LiHgSeI in R3m; HSE06 hybrid DFT; computed energy band gap: 0.92 eV
Zn₃PbSe₂Te₂ in #8; DFT-LDA (remark: doubtful); hole effective mass (harmonic mean over directions): 0.416 mₑ
V₃NbTa in #8; r2SCAN meta-GGA (remark: without LO-TO splitting); ω_max(Γ): 226 cm^-1
TiRb₂Cl₄Br₂ in #139, +2.4% (001) biaxial strain, out-of-plane dimension fixed; SCAN0; computed energy band gap: 4.07 eV
ordered Sr₀.₅Ca₀.₅ZnSn in #156; PET-OMAD-S (machine-learned potential) (remark: without LO-TO splitting); ω_max(Γ): 190 cm^-1
InCuAu₄ in #12; PET-OMat-S (machine-learned potential); atomic volume: 17.7 Å3/atom
YCo3B2 in P6/mmm; DFT (PBEsol); ρ(300 K): 14.3 micro-ohm cm
AlRbTe₂ in #15; r2SCAN meta-GGA; computed Eg^dir: 2.747 eV
Al₅InAs₃Sb₃ in #156, (11-20)-plane biaxial strain: -1.5%; PET-OMAD-S (machine-learned potential) (remark: without LO-TO splitting); ω_max(Γ): 364 cm^-1
ordered Ga₀.₂₅Al₀.₇₅N in #38; DD-RSH-CAM; computed Eg^dir: 5.290 eV; vs experimental value: Ga0.25Al0.75N (alloy, P63mc): band gap 5.2 eV (film, doped, 295 K, photoluminescence)
Au₃BaSi in #160; HSE12s; frequency of the lowest Γ-point optical mode (negative values denote imaginary frequencies): 34.02 cm^-1
ordered Sr₂Zn₀.₅Cd₀.₅ in #65; DFT (PBEsol); atomic volume: 36.9 Å3/atom
PbIn₂Au₂Sb in #160; DFT (PBEsol); stiffness matrix element C33: 83.86 GPa; stiffness matrix element C44: 11.66 GPa; polycrystalline Poisson's ratio ν (Hill average): 0.415; longitudinal wave velocity of the polycrystalline aggregate: 2.862 km/s; transverse sound velocity vt of the polycrystalline aggregate: 1.090 km/s; elastic Debye temperature θD: 125.8 K
GaAl5P6 in P3m1; PET-OMat-S+D3(BJ) (machine-learned potential); orientation-averaged phonon thermal conductivity at 300 K: 46.62 W/m·K; in-plane (⊥ c) lattice thermal conductivity at 300 K: 54.62 W/m·K; c-axis lattice thermal conductivity at 300 K: 30.61 W/m·K; isotopically pure lattice thermal conductivity κ_pure at 300 K, averaged over x, y and z: 47.27 W/m·K
zinc blende BiGa; PET-MAD-S 1.6 (machine-learned potential); ω_max(Γ) of the simulation cell: 187.6 cm^-1
TaGaO₄ in #65, +3% uniaxial deformation along [100]; DFT (PBEsol) (remark: without LO-TO splitting); ω_max(Γ): 775 cm^-1